body-centered tetragonal NbO₂ [I4₁/a], +1% biaxial strain in the (001) plane by r2SCAN → volume 11.9 Å³ per atom; vs lab value: unstrained NbO2 (I41/a): volume = 11.69 Å³/atom (diffraction)